- Sn2Te3 (R-3m): rVV10 density of states within about 0.2 eV of the Fermi energy 0.608 states/eV per atom
- Re₃N (P-6m2): LDA density of states within about 0.2 eV of the Fermi energy 0.435 states/eV per atom, mean Fermi speed 6.176 10⁵ m/s
- TaNbAsP (Imm2): PET-OMat-S (machine-learned potential) (remark: without LO-TO splitting) highest-frequency Γ mode without LO–TO splitting 367 1/cm
- Bi₂OS₂ (Ibam): GGA-PBEsol (remark: without LO-TO splitting) highest-frequency Γ mode without LO–TO splitting 441 1/cm
- CsAlC2S3O3 (P1): HSE (remark: doubtful: the cell and its end members may not have kept one structure) E_mix (ref. CsAlC₂O₆ and CsAlC₂S₆, both R-3) 59.14 meV/atom
- K₃In₂I₅ (C2/m): HSE mean K-site bond distance (CN = 6) 3.562 Å
- NbCuZn (P-6m2): revTPSS volume per atom 14.1 A^3/atom
- RbMgAsBrCl₅ (P1): BEEF-vdW calculated bandgap 3.44 eV
- Si₄GeC₃ (Cm): GGA-PBEsol volume per atom 12.7 A^3/atom
- La₂Si₂Te (R-3m), with the lattice vectors of La₂Ge₂Te: GGA-PBEsol bulk resistivity at room temperature 53.7 μΩ cm
- AgMgBi (C2/m): PET-OMat-S (machine-learned potential) (remark: without LO-TO splitting) highest-frequency Γ mode without LO–TO splitting 228 1/cm
- ICl₃ (P-1), P = 6 GPa: rVV10 volume per atom 24.2 A^3/atom; vs experiment: ICl3 (P-1) at ambient pressure: volume 29.24 Å³/atom (123 K, diffraction)
- TaW₃Nb₂ (Cmm2): SOGGA density of states within about 0.2 eV of the Fermi energy 0.699 states/eV per atom
- Ta₅Au (C2/m): PET-OMat-S (machine-learned potential) (remark: without LO-TO splitting) highest-frequency Γ mode without LO–TO splitting 179 1/cm
- ScInAl2N4 (P-4m2): mTASK CBM effective mass 0.31 mₑ
- Ag2InGaO4 (P-6m2): GGA-PBEsol volume per atom 13.2 A^3/atom
- RhPtSi (F-43m): GGA-PBEsol formation energy per atom -0.83 eV atom⁻¹
- Be₂TeO (Cm): PET-OMAD-S (machine-learned potential) G_Hill 29.24 GPa, Hill Young's modulus E_H 74.14 GPa, frequency of the highest optical mode at Γ in the computed cell 1005 1/cm, Hill-averaged Poisson ratio 0.268, polycrystalline longitudinal sound velocity 4.720 km s⁻¹, S-wave velocity of the polycrystalline material 2.658 km s⁻¹
- SrAl₂Te₄ (I422): GGA-PBEsol volume per atom 32.0 A^3/atom
- hcp Ag (P6₃/mmc): LDA minimum optical phonon frequency ω_min at the Γ point (imaginary modes negative) 71.24 1/cm
- rhombohedral LaCuO₃, uniaxially strained by -2.4% along [0001]: r²SCAN volume per atom 11.4 A^3/atom; vs experiment: unstrained LaCuO3 (R-3c): volume 11.54 Å³/atom (diffraction)
- Zn₂TiO₄ (Imma): r²SCAN (remark: without LO-TO splitting) highest-frequency Γ mode without LO–TO splitting 688 1/cm; vs experiment: Zn2TiO4 (alloy, Fd-3m): highest zone-centre phonon 721 cm⁻¹ (295 K, polarized Raman)
- CaGa2B2O7 (R32), at 2 GPa: GGA-PBEsol volume per atom 13.5 A^3/atom
- Zr₃O (R-3c): r²SCAN (remark: doubtful) phonon contribution to the basal-plane electrical resistivity at room temperature 80.33 μΩ cm, c-axis resistivity due to electron-phonon scattering at room temperature 35.64 μΩ cm, electron-phonon coupling parameter 0.218, electron MFP at room temperature 6.216 nm